First-principles data

crystal  symmetry  theory  mean atomic volume [A^3/atom]  experimental value
InPd2Ho Heusler compound  -  r2SCAN meta-GGA  19.0  -
MgRbHF2  P4/mmm  r2SCAN+rVV10  13.3  -
Zn2RbAsTe  I4mm  HSE06 hybrid DFT  27.7  -
B3AsS6  Pa-3  r2SCAN meta-GGA  25.3  -
ScZnKTe3  Cmcm  r2SCAN meta-GGA  31.4  -
Zr2Se3  Immm  r2SCAN+D4  22.9  -
Bi4Y2BaTe2  P4mm  rev-vdW-DF2  33.0  -
Sm2SiO4Te  Pbcm  r2SCAN meta-GGA  15.5  volume 15.22 Å³/atom (diffraction)
YSCl  Pnma  r2SCAN+D4  23.8  -
BaSrBi  I4/mmm  r2SCAN+rVV10  42.0  -
AlK2HTe2  Ibam  r2SCAN+rVV10  35.4  -
AuCa3Na2Sb3  Imm2  HSE06 hybrid DFT  31.9  -
KGeIF2  P21/m  r2SCAN meta-GGA  27.8  -
Ge3F8  C2/m  r2SCAN meta-GGA  14.3  -
CsGeIBr2  Amm2  r2SCAN+rVV10  37.3  -
CsAuS  Cmcm  r2SCAN+rVV10  32.3  -